Calculated properties

Crystal & Space group & System & Method & Remark & Result & measured \\
\hline
Cd3ZnS4 & R3m & - & DD-RSH-CAM & - & computed VBM–CBM gap 2.90 eV & - \\
Ag3TiAl4 & P4/mmm & on the lattice of Ag3CoAl4 & HSE & - & lowest q = 0 optical phonon frequency ν$_{opt}$ (minus sign if imaginary) 64.44 1/cm & - \\
RbCu3TeSe & P3m1 & - & HSE & - & atomic volume 31.3 Å³/atom & - \\
cubic Ar & No. 223 & P = 3 GPa & vdW-DF2 & doubtful: the pseudopotential, basis or grid may have caused an error; without LO-TO splitting & highest phonon wavenumber at q = 0 (without LO–TO splitting) 210 1/cm & - \\
tetragonal In$_{2}$AuTi & No. 123 & ε = -3.6% along [001], all other strain components zero & r²SCAN & - & lowest q = 0 optical phonon frequency ν$_{opt}$ (minus sign if imaginary) 64.56 1/cm & - \\
tetragonal NbHfCN & No. 123 & - & GGA-PBEsol & without LO-TO splitting & highest phonon wavenumber at q = 0 (without LO–TO splitting) 594 1/cm & - \\
trigonal Ag$_{2}$MgTe$_{2}$ & No. 164 & - & AM05 & doubtful & conduction-band effective mass 0.07 m_e & - \\
GaS & R-3m & +2.25% shear strain between [11-20] and [0001] & BEEF-vdW & - & computed smallest valence-to-conduction band gap at the same k-point 1.562 eV & GaS (3-layer polytype, R-3m): band gap = 2.55 eV (film, room-temperature photoluminescence) \\